crystal; symmetry; case; functional; result; lab value
BiNaTeSe; P3m1; P3m1-type order, 50% pairs of dissimilar atoms; HSE06@PBE; computed band gap 1.02 eV; -
In4AuCu7; P2/m; -; r²SCAN+rVV10; computed band gap 0.00 eV; -
Ca2SbTaO6; I4/m; -; GGA-PBE; mean electron mass 0.57 electron masses; -
TiZrWS6; -; 2D sheet; r²SCAN; density of states within about 0.2 eV of the Fermi level 0.594 states/eV per atom; -
Ce4Se3O4; Amm2; -; MACE-MPA-0 (machine-learned potential); volume 19.4 Å³ per atom; volume = 20.32 Å³/atom (293 K, diffraction)
CuRuTi2; P2_1/m; -; DFT-LDA; lowest optical phonon at the zone centre (negative if imaginary) 96.74 cm⁻¹; -
ordered Sn0.5Ge0.5Se0.5Te0.5; -; 2D sheet; GGA-PBE; mean in-plane Young's modulus of the sheet 26.66 N/m; -
ordered Si0.5Ge0.25Sn0.25; P-4m2; uniaxially strained by -3% along [001]; MACE-MPA-0 (machine-learned potential); lowest optical phonon at the zone centre (negative if imaginary) 87.36 cm⁻¹; -